Simulation summary

formula	symmetry	expt.	method	incompressibility [GPa]
Hg2SnSiP4	I-4, #82	-	r²SCAN	74
Ni4Al3Ge	R-3m, #166	-	r²SCAN	178
LaPtSn	P-62m, #189	-	r²SCAN+rVV10	106
Ba(ClO4)2	Fddd, #70	-	r²SCAN	40
AlGeSe3	P-31m, #162	-	r²SCAN+D4	34
Zr3SnO8	P-43m, #215	-	r²SCAN	224
SrAl3Si	I4mm, #107	-	r²SCAN	61
Y4IrAg	F-43m	-	r²SCAN	64
ZnScGaO4	P4_122, #91	-	r²SCAN+rVV10	183
Li2Ca2Cu15	R-3m, #166	-	r²SCAN	104
double perovskite LiLa2IrO6	-	-	r²SCAN	106
EuMoO4	I4_1/a, #88	-	r²SCAN+U	76
Bi12SiO20	I23, #197	bulk modulus = 63 GPa (powder, synchrotron X-ray diffraction under pressure)	r²SCAN+rVV10	70
V3GaN	Cmcm, #63	-	PBEsol	204
Ti5Co6In	P-3m1, #164	-	r²SCAN	162
MnP-type IrSi	Pnma, #62	-	r²SCAN	228
Er2CuCd	P4/mmm, #123	-	r²SCAN	71
Ru	Fm-3m	Ru (P63/mmc): bulk modulus = 320 GPa	r²SCAN	334
TlIn5S8	Cm	-	r²SCAN+rVV10	45
orthorhombic YMnO3	Pnma	-	r²SCAN	172
Y5Bi4Se	I4/m	-	r²SCAN+rVV10	64
NaCu2PSe4	I-42m, #121	-	r²SCAN	52
Y2In	P63/mmc	-	r²SCAN	57
Ti3Co2Ga3	P4/mmm, #123	-	r²SCAN	135